At the HSE12s level, Sr2IrIn2 in C2/m shows a computed E_gap of 0.00 eV.

At the GGA-PBEsol level, a (0001) slab of NbNi3 in P63/mmc, No. 194 (film 6.4 angstroms in thickness) shows a computed E_gap of 0.00 eV.

At the r2SCAN meta-GGA level, RbAgI2 in I-4m2, No. 119 shows a computed E_gap of 2.76 eV.

At the HSEsol level, K4Li2AlGaP4 in I222, No. 23 shows a computed E_gap of 2.45 eV.

At the HSE06 hybrid DFT level, a (100) slab of Y2Ni2Cu3 in C2/m, No. 12 (film 13.2 angstroms in thickness) shows a computed E_gap of 0.00 eV.

According to evGW0@r2SCAN, PdPbF6 in R-3m, No. 166 has a computed E_gap of 5.09 eV.

At the GGA-PBEsol level, a (110) slab of LaNiAu2 in Cmcm, No. 63 (film 11.5 angstroms in thickness) shows a computed E_gap of 0.00 eV.

According to HSE06 hybrid DFT, BeZn3S4 in Fmm2, No. 42 has a computed E_gap of 3.95 eV.

According to HSE06 hybrid DFT, a (11-20) slab of HfTaSi2C4 in P3m1, No. 156 (film 6.5 angstroms in thickness) has a computed E_gap of 1.14 eV.

According to DFT-LDA, a (10-11) slab of CaTiO3 in R-3, No. 148 (film 4.4 angstroms in thickness) has a computed E_gap of 3.49 eV. When bulk CaTiO3 (Pnma) is measured, the band gap is 3.4 eV (single crystal).

At the r2SCAN meta-GGA level, Y6Lu2O in Fm-3m, No. 225 shows a computed E_gap of 0.00 eV.

According to HSEsol, Na2PtS2 in Immm has a computed E_gap of 1.71 eV.

According to rMS-RPBEl, a (001) film of La3Pt3P2 (about 8 Å thick (on the ordered crystal's own axes)) has a computed E_gap of 0.00 eV.

According to r2SCAN meta-GGA, the (110) surface of SrCaSn in F-43m (8.2 Å film) has a computed E_gap of 0.32 eV.

According to GGA-PBEsol, a (100) slab of ReGa3 in P42/mnm, No. 136 (film 9.7 angstroms in thickness) has a computed E_gap of 0.00 eV.

At the HSE06 hybrid DFT level, a (100) slab of YMn4Si2 in Cmmm, No. 65 (film 9.6 angstroms in thickness) shows a computed E_gap of 0.00 eV.